Computed values

At the HSE level, the (010) InCu2SeS2 surface (space group Cc) (17.4 Å film) shows a theoretical band gap of 0.00 eV.

According to rVV10, a 2D sheet of PtSnTi2Se8 (space group C2/m) (1 layer) has an ionization potential of 5.47 eV.

In experiments on undoped MgSiN2 (wurtzite-type superstructure, orthorhombic, Pna21), the band gap is 5.6 eV (powder, X-ray absorption and emission spectroscopy). At the DD-r2SCANH level, Au substituting for Si in orthorhombic MgSiN2 (space group Pna21) (12.5% Au) (remark: doubtful) shows a theoretical widest gap near the Fermi level of 2.540 eV.

At the mBEEF level, the (100) surface of La4SSe5 (space group Immm) (8.6 Å film) (remark: doubtful: it includes the strain energy of another functional's geometry) shows a surface energy of 0.64 J/m².